Computed values

1. Ca1 Cu3 Ga2 O12 Ru2 in #201: r²SCAN+U volume 10 Å³/atom
2. Cs2Be3S4 in Ibam: DFT-r2SCAN volume 22 Å³/atom
3. In1 Sb1 Te2 in #11: r²SCAN+rVV10 volume 31 Å³/atom
4. C4H12FeN10S4 in #2: r²SCAN+rVV10 volume 11 Å³/atom [measured: volume 11.52 Å³/atom (273 K, diffraction)]
5. Ca3 Ga1 in #11: DFT-r2SCAN volume 35 Å³/atom
6. Cu1 Mg2 Pd5 in #55: DFT-r2SCAN volume 15 Å³/atom
7. As1 H1 Pa1 Ru1 in #129: DFT-r2SCAN volume 15 Å³/atom
8. Ir3 Rh1 Sc4 in #139: DFT-r2SCAN volume 17 Å³/atom
9. Cs2 Na2 P2 S6 in #12: r²SCAN+rVV10 volume 30 Å³/atom
10. kesterite copper cobalt tin selenide: DFT-r2SCAN volume 23 Å³/atom [measured: Cu2CoSnSe4 (I-42m): volume 22.72 Å³/atom (diffraction)]
11. Mn1 Na2 Te3 in #12: r²SCAN+rVV10 volume 28 Å³/atom
12. C2 N7 Pt1 Sr6 in #18: DFT-r2SCAN volume 18 Å³/atom